ordered CdS<sub>0.2</sub>Te<sub>0.8</sub> [R3m, No. 160] by PET-MAD-S 1.6 (machine-learned potential) → formation energy -0.60 eV/atom
vacancy-ordered double perovskite Cs<sub>2</sub>TeBr<sub>6</sub> [Fm-3m, No. 225] by PET-OMAD-S (machine-learned potential) → volume 35.8 Å³/atom; vs measured: volume = 35.85 Å³/atom (diffraction)
Sr4Co6SeO16 [Fmm2] by PBE+U → net magnetic moment 0.00 μB/atom
La<sub>2</sub>Au<sub>4</sub>AgPb [R-3m, No. 166] by DFT-PBEsol → density of states within about 0.2 eV of the Fermi level 0.399 states/eV per atom
Ta2Nb3N5 [R-3m] by PET-MAD-S 1.6 (machine-learned potential) → bulk modulus 246 GPa
ordered In<sub>1.5</sub>Ga<sub>0.5</sub>Se<sub>3</sub> [R3, No. 146] by PBE+D3(BJ) → formation energy -0.45 eV/atom
zinc-blende ZnS [F-43m, No. 216], -1% uniaxial strain along [110] by PET-MAD-S 1.6 (machine-learned potential) → energy relative to the unstrained cell 0.565 meV/atom, uniaxial stress, positive in tension -0.942 GPa
Co<sub>6</sub>Cu [R-3m, No. 166], +1% biaxial strain in the (0001) plane by MEAM (force field) → volume 11.3 Å³/atom
W<sub>3</sub>GeSi<sub>5</sub> [Cm, No. 8], +1.5% uniaxial strain along [010] by PET-OMAD-S (machine-learned potential) → energy relative to the unstrained cell 3.774 meV/atom, uniaxial stress, positive in tension 5.852 GPa
MgCu3O4 [P-43m], at 8 GPa by vdW-DF-cx (remark: doubtful) → volume 10.9 Å³/atom
TaNb<sub>2</sub>N<sub>3</sub> [Amm2, No. 38], +1.5% uniaxial strain along [010] by DFT-PBEsol → volume 10.7 Å³/atom
Fe<sub>3</sub>Co<sub>2</sub>Ni [Cmmm, No. 65] by DFT-PBE → formation energy -0.01 eV/atom
ordered TiS<sub>1.75</sub>Se<sub>0.25</sub> [Pm, No. 6], on the lattice of Sn4S7Se by PBE+D3(BJ) → mean distance to the nearest neighbour 2.406 Å, mean distance from the Ti site to its 6 nearest neighbours 2.509 Å
AgHF<sub>2</sub> [R-3m, No. 166] by SevenNet-0 (machine-learned potential) → volume 14.5 Å³/atom
ordered InP<sub>0.5</sub>Sb<sub>0.5</sub> [R3m, No. 160], -0.75% uniaxial strain along [0001] by DFT-PBEsol → density of states within about 0.2 eV of the Fermi level 0.046 states/eV per atom, energy relative to the unstrained cell 0.563 meV/atom, uniaxial stress, positive in tension -0.645 GPa
ordered Ge<sub>0.25</sub>Si<sub>0.75</sub>O<sub>2</sub> [P-4, No. 81] by DFT-r2SCAN → lattice constant a 4.941 Å, lattice constant c 7.423 Å, density 2.610 g/cm³, mean distance to the nearest neighbour 1.627 Å, shortest distance from O to its first shell of neighbours 1.617 Å, longest distance from O to its first shell of neighbours 1.731 Å